Computed values

As measured, ZrO2 (P21/c) has a volume of 11.70 Å³/atom (diffraction). With rMS-RPBEl, we obtain for monoclinic ZrO2 (P21/c) a volume of 12.1 Å³ per atom.
Measurements on Ge2N2O (Cmc21) find a volume of 13.68 Å³/atom (diffraction). With r2SCAN+D3(BJ)-ATM, we obtain for Ge2N2O (Cc, #9) a volume of 13.1 Å³ per atom.
Calculations on Mg2Pt (C2/c, #15) with r2SCAN+SOC yield a volume of 16.7 Å³ per atom.
With r2SCAN+SOC, we obtain for ordered BaS0.25Se0.75 (Cmmm, #65) ((100) biaxial strain, ε = +1.2%) a volume of 36.4 Å³ per atom.
With PET-MAD-S 1.6 (machine-learned potential), we obtain for PbZn3S4 (I-42m, #121) a volume of 22.8 Å³ per atom.
With r2SCAN+SOC, we obtain for Pt5Au (P4/mmm, #123) a volume of 15.6 Å³ per atom.
With r2SCAN meta-GGA, we obtain for Hf2AlN3 (Immm, #71) a volume of 10.7 Å³ per atom.
Calculations on Ba3TaN3 (Cmcm, #63) with MACE-MPA-0 (machine-learned potential) yield a volume of 23.5 Å³ per atom.
With N12, we obtain for Zn4SSeTe2 (Cm) (-1.5% uniaxial strain along [010]) a volume of 24.3 Å³ per atom.
With PET-OMAD-S (machine-learned potential), we obtain for SnSi5 (I-4m2, #119) a volume of 22.1 Å³ per atom.
With DFT (PBEsol), we obtain for Ca4Ni (Pm-3m, #221) a volume of 33.2 Å³ per atom.
With r2SCAN+D3(BJ)+SOC, we obtain for Ba2LaTaO6 (C2/m, #12) (5 GPa) a volume of 15.5 Å³ per atom.
With SevenNet-0+D3(BJ) (machine-learned potential), we obtain for Li2InGaSe4 (I-4) (at 3 GPa) a volume of 22.6 Å³ per atom.
With r2SCAN meta-GGA, we obtain for Ru4Ni2AlGa5 (I4mm, #107) a volume of 13.0 Å³ per atom.
With r2SCAN+SOC, we obtain for ScRhCuAu (Pmmm) a volume of 15.2 Å³ per atom.
Calculations on RuNiGaAl (Pmmm, #47) with PET-OMat-S (machine-learned potential) yield a volume of 13.0 Å³ per atom.
Experiment gives unstrained HfB2 (P6/mmm) a volume of 9.90 Å³/atom (diffraction). With r2SCAN meta-GGA, we obtain for AlB2-type hafnium diboride ((10-10) biaxial strain, ε = +2.25%) a volume of 10.3 Å³ per atom.
Calculations on MgZn3S2Se2 (P3m1, #156) with DFT (PBEsol) yield a volume of 21.6 Å³ per atom.
As measured, LuSF (R-3m) has a volume of 18.72 Å³/atom (diffraction). With HSE06 hybrid DFT, we obtain for LuSF (P4/nmm, #129) a volume of 15.5 Å³ per atom.
Calculations on YMoPb (P4/nmm, #129) with SevenNet-l3i5 (machine-learned potential) (remark: doubtful: it relaxed to a cell whose proportions differ from the given one's by over 8%) yield a volume of 24.2 Å³ per atom.
Calculations on Sr2ZnAs2 (P3m1, #156) with vdW-DF-cx yield a volume of 28.7 Å³ per atom.
In experiments on unstrained GaSe (P63/mmc), the volume is 24.13 Å³/atom (diffraction). With r2SCAN+D3(BJ), we obtain for β-GaSe (P63/mmc) (-0.75% uniaxial strain along [1-100]) a volume of 24.5 Å³ per atom.
Calculations on CsLi2BiBr6 (R-3, #148) with optB88-vdW yield a volume of 35.2 Å³ per atom.
Calculations on RhCuGa2 (I-4m2, #119) with PET-OMat-S (machine-learned potential) yield a volume of 14.0 Å³ per atom.